Within r2SCAN+D3(BJ), GaBNAs (space group P-6m2) (-1% biaxial strain in the (0001) plane) is found to have a strain component in the direction normal to (0001) of 0.200 %.

Within DFT-HSE06, tetragonal Ag<sub>2</sub>CdSiSe<sub>4</sub> (space group I-42m) (-1% uniaxial strain along [001]) (remark: without LO-TO splitting) is found to have an ω<sub>max</sub>(Γ) of 416 cm-1.

Within DFT (LDA), rhombohedral calcium hafnate (space group R-3) (remark: doubtful: it includes the strain energy of another functional's geometry) is found to have a total energy with respect to the Imma structure of 10.59 meV atom⁻¹.

Within PBEsol+U, cubic SrYIr<sub>4</sub> (space group F-43m) is found to have an average DOS within approximately ±0.2 eV of the Fermi level of 0.923 states/eV per atom.

Within DFT (LDA), cubic AgTlInAlF<sub>6</sub> (space group F-43m) is found to have a conduction-band effective mass of 0.50 m_e.

tetragonal magnesium boron nitride (space group P4/mmm) (+0.8% biaxial strain in the (001) plane) was studied in DFT-r2SCAN, where its computed energy band gap equals 0.56 eV.

tetragonal BaPtCd<sub>3</sub> (space group I4mm) was studied in BLYP, where its minimum optical phonon frequency ω<sub>min</sub> at the Γ point (imaginary modes negative) equals 54.79 cm-1.

rhombohedral HgZn<sub>3</sub>S<sub>2</sub>Te<sub>2</sub> (space group R3m) was studied in PET-OMat-S (machine-learned potential), where its Voigt–Reuss–Hill shear modulus equals 19.29 GPa, its polycrystalline Young's modulus (Hill) equals 50.82 GPa, its C11 equals 70.12 GPa, its C12 equals 29.29 GPa, its C13 equals 31.15 GPa and its C33 equals 98.76 GPa.

Within DFT-r2SCAN, monoclinic Cd<sub>6</sub>Te<sub>5</sub>Se (space group Cm) (+1.5% biaxial strain in the (010) plane) is found to have a cell volume per atom of 34.7 Å³ per atom.

tetragonal Ag<sub>2</sub>CdSe<sub>4</sub> (space group I4<sub>1</sub>/a) (at 6 GPa) was studied in DFT-r2SCAN, where its volumetric strain equals -9.440 %.

Measurements on unstrained RbAg3Te2 (C2/m) find a volume of 28.47 Å³/atom (diffraction). Within DFT-PBEsol, trigonal RbAg<sub>3</sub>Te<sub>2</sub> (space group P-3m1) (+0.8% biaxial strain in the (0001) plane) is found to have a cell volume per atom of 34.4 Å³ per atom.

Hg4BeSe4Te (space group Imm2) was studied in DFT-HSE06, where its computed smallest direct gap equals 0.203 eV.